DFT results

Crystal	Symmetry	Case	Method	Result	lab value
SrSc₂HfO₆ (strontium scandium hafnium oxide)	No. 44	under biaxial strain of -0.75% in the (001) plane	MACE-MPA-0+D3(BJ) (machine-learned potential)	energy relative to the unstrained cell 0.959 meV/atom; mean in-plane stress, positive in tension -1.625 GPa	-
α-Ga4GeO8	C2/m	+2.25% shear strain between [010] and [001]	DFT-LDA	hole mass (harmonic mean over directions) 3.027 m_e	-
CuPt-ordered In₂SbAs	-	under biaxial strain of +1.2% in the (0001) plane	DFT (PBEsol)	strain normal to the (0001) plane -0.745 %	-
Ga2Al4NAs5	P3m1	-	HSE06 hybrid DFT	calculated band gap 0.43 eV	-
W2Mo2Se7Te	Cm	-0.75% biaxial strain in the (100) plane	rVV10	volume 21.8 Å³ per atom	-
O8 Si3 Sn1	No. 71	-	r2SCAN meta-GGA	calculated band gap 4.56 eV	-
Ge1 Se10 Sn4	No. 164	-	PBE+D3	calculated band gap 0.00 eV	-
Sr2BiNbO6	P4/mmm	-	DFT (PBEsol)	density 6.219 g/cm³; mean distance to the nearest neighbour 2.206 Å; lattice constant a 5.983 Å; lattice constant c 4.275 Å; mean distance from the Bi site to its 6 nearest neighbours 2.244 Å	-
WMoSe₄ (tungsten molybdenum selenide)	No. 51	-	DFT-LDA	calculated smallest direct gap 1.024 eV	WMoSe4 (alloy, P63/mmc): smallest direct gap 1.56 eV (optical absorption at room temperature)
N4 Si2 Zr1	No. 160	under biaxial strain of +3.6% in the (0001) plane	DFT (PBEsol)	lowest optical phonon at the zone centre (negative if imaginary) -69.58 cm⁻¹; mean electronic relative permittivity 7.626; long-wavelength refractive index (mean over directions) 2.761; birefringence (extraordinary less ordinary index) 0.058	-
Bi2 O2 Se1	No. 139	-	DFT (PBEsol)	shear modulus (Hill average) 34.44 GPa; Young's modulus (Hill average) 91.35 GPa; elastic constant C11 164.9 GPa; elastic constant C12 78.51 GPa; elastic constant C13 47.79 GPa	Young's modulus 59.9 GPa
LaScO₃ (lanthanum scandium oxide)	No. 12	-	r2SCAN meta-GGA	lattice constant a 13.57 Å; lattice constant b 3.892 Å; lattice constant c 6.189 Å; density 4.723 g/cm³; mean distance to the nearest neighbour 2.111 Å; β of the conventional cell 94.06 °	LaScO3 (perovskite, Pnma): density 5.786 g/cm³ (from unit-cell volume)
CsMnI₃ (cesium manganese iodide)	No. 194	shear strain of +2.4% between the [11̄00] and [0001] directions	DFT (PBE)	calculated smallest direct gap 1.877 eV	-
MgZn₂O₃ (magnesium zinc oxide)	No. 156	under biaxial strain of -3% in the (101̄0) plane	DFT-LDA	calculated band gap 1.42 eV	MgZn2O3 (alloy, P63mc): band gap 3.99 eV (film, optical transmission)
RuNi	P4/mmm	+3% uniaxial strain along [100]	WC	density of states within about 0.2 eV of the Fermi level 1.343 states/eV per atom; mean Fermi velocity 3.830 10⁵ m/s	-
La₂FeCoO₆ (lanthanum iron cobalt oxide)	No. 2	+3% uniaxial strain parallel to [100]	DFT (PBEsol)	largest spin moment on one atom 3.548 μB; energy relative to the unstrained cell 6.787 meV/atom; uniaxial stress, positive in tension 6.594 GPa	-